First-principles data

AgInSiS4 (I-4)
functional: GW (G₀W₀@r²SCAN)
theoretical E_gap: 3.20 eV

Na2LaSbS4 (Imma)
functional: DFT-HSE06
theoretical E_gap: 2.10 eV

C13H9BrN2 (P-1)
functional: r²SCAN+rVV10
theoretical E_gap: 1.73 eV

TiFeAs (Pnma)
functional: DFT-r2SCAN
theoretical E_gap: 0.00 eV

K4NaCuO2Se (P4/mmm)
functional: DFT-HSE06
theoretical E_gap: 2.55 eV

(H3O)Al(H5O2)F5·2H2O (Pc)
functional: DFT-HSE06
theoretical E_gap: 8.48 eV

Ti3NiIr2InAl2 (Amm2)
functional: DFT-r2SCAN
theoretical E_gap: 0.00 eV

Li3SmS3 (R-3)
functional: DFT-HSE06
remark: 4f levels left out
theoretical E_gap: 3.80 eV

Li2YBiS4 (P2/m)
functional: DFT-HSE06
theoretical E_gap: 2.64 eV

Sc3As2 (Pnma)
functional: DFT-r2SCAN
theoretical E_gap: 0.00 eV

Na2Cu2PaSe4 (C2/m)
functional: DFT-HSE06
theoretical E_gap: 1.60 eV

SrPt(BO3)2 (R-3)
functional: DFT-r2SCAN
theoretical E_gap: 2.71 eV

C4H4CdN10 (Pbcn)
functional: DFT-HSE06
theoretical E_gap: 1.76 eV

Au2ReCl8 (P-1)
functional: DFT-HSE06
theoretical E_gap: 0.30 eV

Sc3CoAl3Si2 (P-62m)
functional: DFT-r2SCAN
theoretical E_gap: 0.00 eV

RbNpCl2F6 (Immm)
functional: DFT-HSE06
theoretical E_gap: 3.53 eV

Ra2LuAmO6 (Fm-3m)
functional: DFT-HSE06
theoretical E_gap: 3.06 eV

MgIn4S7 (P-3m1)
functional: DFT-HSE06
theoretical E_gap: 1.68 eV

γ-SeO2 (Pmc21)
functional: GW (G₀W₀@r²SCAN)
theoretical E_gap: 5.87 eV

NaScSeS (R3m)
functional: DFT-HSE06
theoretical E_gap: 2.34 eV

Cr5Se8 (C2/m)
functional: DFT-HSE06
theoretical E_gap: 0.00 eV

Ca2SnS (R-3m)
functional: DFT-HSE06
theoretical E_gap: 0.00 eV

CsRbV2Cl8 (R-3)
functional: DFT-HSE06
theoretical E_gap: 3.59 eV

TlBiP2S6 (P2_1)
functional: DFT-HSE06
theoretical E_gap: 2.65 eV
observed: band gap = 1.81 eV (optical)

EuCm3V4O16 (C222)
functional: DFT-HSE06
theoretical E_gap: 3.01 eV

Ruddlesden-Popper SrLa2Al2O7
functional: DFT-HSE06
theoretical E_gap: 4.38 eV

MgAg2Zn2 (P4/mbm)
functional: DFT-r2SCAN
theoretical E_gap: 0.00 eV

La6SCl8 (R-3)
functional: DFT-HSE06
theoretical E_gap: 0.00 eV

K2AgAlAs2 (Ibam)
functional: DFT-HSE06
theoretical E_gap: 1.47 eV

CsPmMnBr6 (P312)
functional: DFT-HSE06
remark: 4f levels left out
theoretical E_gap: 4.66 eV

KPuMo2O8 (P-3m1)
functional: r²SCAN+U
theoretical E_gap: 1.52 eV

C12H15ClN2O2S (P-1)
functional: r²SCAN+rVV10
theoretical E_gap: 3.89 eV